Calculated properties

We ran DFT-r2SCAN on the (131) surface of La6AgSb5 (Cmcm) and found that its E_surf is 0.60 J/m2.

In experiments on BN (cubic (borazon), F-43m), the density is 3.45 g/cm³ (single crystal). In experiments on BN (hexagonal (layered), P63/mmc), the smallest direct gap is 6.42 eV (film, 300 K, photocurrent excitation spectroscopy). We ran DFT-HSE06 on BN (P6_3mc) and found that its calculated min. direct gap is 9.17 eV, its mass per unit volume is 3.54 g/cc and its energy relative to competing phases is 49 meV per atom.

We ran r2SCAN+D4 on ErCl2 (F-43m) (remark: 4f moments left out) and found that its magnetization M is 0.00 μB per atom.

When CdZnSn2N4 (Pmn21) is calculated with DFT-HSE06, the calculated electronic band gap is 0.85 eV.

We ran r2SCAN+rVV10 on NaHTeOF6 (P1) and found that its hole self-trapping energy is 1.90 eV and its single-particle level of the hole polaron measured from the VBM is 3.86 eV.

When Y3O3(OH)Se (R-3m) is calculated with G0W0@r2SCAN, the calculated G₀W₀ quasiparticle band gap is 3.99 eV.

We ran r2SCAN+U on LiNbO3-type NiTiO3 and found that its calculated min. direct gap is 3.11 eV.

We ran DFT-r2SCAN on LiCuSi2B12 (Pc) and found that its mass per unit volume is 3.01 g/cc and its E_coh is 5.67 eV per atom.

When LaIn7Ga16N24 (Pm) is calculated with DFT-HSE06, the calculated Eg (with SOC) is 2.29 eV, the mass per unit volume is 6.49 g/cc and the energy relative to competing phases is 52 meV per atom.

When BaTi2AlO (P4/nmm) is calculated with DFT-r2SCAN, the K0 is 66 GPa.

We ran DFT-HSE06 on Mg11(CN2)9(OH)2Cl2 (P-3m1) and found that its calculated min. direct gap is 2.73 eV.

When Li2NbNi5Sb2 (I4/mmm) is calculated with DFT-r2SCAN, the mass per unit volume is 7.19 g/cc, the energy relative to competing phases is 63 meV per atom, the E_coh is 4.13 eV per atom and the density of states at the Fermi level is 0.55 per eV per atom.

When NaSr2YOs4Si4 (P4/mmm) is calculated with DFT-r2SCAN, the mass per unit volume is 7.26 g/cc, the energy relative to competing phases is 4 meV per atom, the E_coh is 5.56 eV per atom and the density of states at the Fermi level is 0.39 per eV per atom.

When the (100) surface of Os4ZnGa6Si (P2) is calculated with DFT-r2SCAN, the E_surf is 1.92 J/m2.

When Tl2Sr11Zn23O36 (P1) is calculated with DFT-HSE06, the calculated electronic band gap is 2.19 eV.

When LaAuI2 (C2/m) is calculated with r2SCAN+rVV10, the magnetization M is 0.00 μB per atom.